First-principles data

compound  space group  case  method  remark  result  experiment
orthorhombic FeB  Cmcm  -  DFT (r2SCAN)  -  density of states within about 0.2 eV of the Fermi energy 0.523 states/eV per atom; ⟨v$_{F}$⟩ 3.798 10⁵ m/s; spin polarization near the Fermi level -46.32 %; max. atomic spin moment m$_{s}$ 1.867 Bohr magnetons  FeB (Pnma): ordered moment = 1.1 μB (for Fe, 4 K, magnetisation)
cubic Ba$_{2}$ZrTiO$_{6}$  Fm$\bar{3}$m  -  DFT-PBE  -  calculated VBM–CBM gap 2.41 eV  Ba2ZrTiO6 (alloy, Pm-3m): band gap = 3.3 eV (diffuse reflectance)
HfNF  F-43m  (110) surface, 16.3 Å film  HSE06@PBE  -  conduction band minimum below the vacuum level 1.43 eV  -
monoclinic BiSbSe$_{2}$Te  C2/m  2D form, 2 layers  r2SCAN+rVV10  -  conduction band minimum below the vacuum level 4.73 eV  -
δ-MoN  P6$_{3}$mc  tin-for-molybdenum substitution (site 2 of 2), 12.5% Sn  DFT-PBEsol  -  density of states within about 0.4 eV of the Fermi energy 0.488 states/eV per atom  -
orthorhombic ordered Si$_{0.5}$Ge$_{0.5}$(100) surface  Pmma  5.9 Å film, hydrogen-capped  HSE06@PBE  -  conduction band minimum below the vacuum level 2.91 eV  -
monoclinic InGa$_{3}$Al$_{2}$N$_{6}$  Cm  neutral nitrogen vacancy defect (next to 2 Al and 2 Ga), 36-atom cell  PBE+D3  doubtful  total spin moment per cell 0.477 Bohr magnetons; max. atomic spin moment m$_{s}$ 0.089 Bohr magnetons  -
rhombohedral AgHF$_{2}$(11$\bar{2}$0) surface  R$\bar{3}$m  3.7 Å film  DFT-PBEsol  -  film thickness measured between the outermost atomic centers 1.937 Å; shortest nearest-neighbor distance 1.145 Å  -
D019 MoCo3  P63/mmc  (0001) surface, 4.1 Å film  DFT-PBE  -  vacuum work function 4.95 eV  -
monoclinic ordered Sn$_{0.2}$Si$_{0.8}$C  Cm  -  HSE06+D3(BJ)  -  calculated width of the largest electronic gap close to E$_{F}$ 1.850 eV; calculated occupied-unoccupied gap 1.850 eV  -
trigonal MoSi$_{2}$C$_{3}$  P3m1  -  PET-MAD-S 1.6 (machine-learned potential)  -  G$_{H}$ 107.5 GPa; isotropic Young's modulus in the Voigt–Reuss–Hill (VRH) scheme 275.9 GPa; C$_{11}$ 384.8 GPa; C$_{12}$ 117.9 GPa; C$_{13}$ 106.4 GPa; C$_{33}$ 484.9 GPa  -
Co2PdPt3Ni2  Amm2  -  PET-OMat-S (machine-learned potential)  -  polycrystalline shear wave velocity 2.493 km/s; θ$_{D}$ from elastic constants 348.9 K  -
hexagonal SnC  P6$_{3}$mc  boron-for-carbon substitution (site 2 of 2), 25% B  DFT (r2SCAN)  -  lattice parameter a 3.583 Å; unit-cell parameter c 11.96 Å; doped-site bond distance d$_{avg}$, averaged over the 4 nearest neighbours 2.263 Å; atomic volume change ΔΩ/Ω$_{0}$ 3.377 %  -
hexagonal ordered Zn$_{0.75}$Cd$_{0.25}$Te  P6$_{3}$mc  -  MACE-MPA-0 (machine-learned potential)  -  formation energy referenced to the P63mc phases of CdTe and ZnTe 6.673 meV per atom  -
tetragonal Si$_{2}$GeC  P$\bar{4}$m2  -  DFT (LDA)  -  density of states within about 0.4 eV of the Fermi energy 0.179 states/eV per atom  -
trigonal K$_{6}$SO$_{5}$  P31m  -  SevenNet-l3i5 (machine-learned potential)  -  V/N 20.7 Å³/atom  -
monoclinic W$_{2}$Mo$_{2}$S$_{5}$Se$_{3}$  Cm  -  PBE+D3(BJ)  -  ΔH$_{f}$ -0.84 eV/atom  -
Mo4SSeTe6  Pm  Fe substituting for Mo (site 1 of 4), 1 in 8  DFT (LDA)  -  total spin moment per cell 2 Bohr magnetons; max. atomic spin moment m$_{s}$ 2.274 Bohr magnetons  -
tetragonal HgZnSnSe$_{4}$  I$\bar{4}$  -  PBE+D3  -  calculated VBM–CBM gap 0.73 eV  -
GeAsSe  -  gallium-for-germanium substitution (site 2 of 2) in a sheet, 1 in 8  r2SCAN+D3(BJ)  -  max. atomic spin moment m$_{s}$ 0.058 Bohr magnetons  -
BiSbTe3  P21/m  sheet, 1 layer  PET-OMAD-S+D3(BJ) (machine-learned potential)  -  cleaving energy 0.75 J/m²  -
cubic K$_{2}$TaAsO$_{6}$  Fm$\bar{3}$m  -  MACE-MPA-0 (machine-learned potential)  -  V/N 11.9 Å³/atom  -
fcc Al(111) surface  -  9.3 Å film  DFT-PBEsol  -  E$_{surf}$ 1.00 J/m²  Al (Fm-3m): mean surface energy = 1.14 J/m² (at 23-32% of melting temperature, possibly oxidized surface, void annealing)
rhombohedral GeSb$_{2}$Te$_{4}$  R$\bar{3}$m  neutral antimony vacancy defect, 28-atom cell  DFT-PBEsol  -  average outward breathing displacement of the defect's nearest neighbours -0.166 Å; maximum host-atom displacement 0.239 Å  -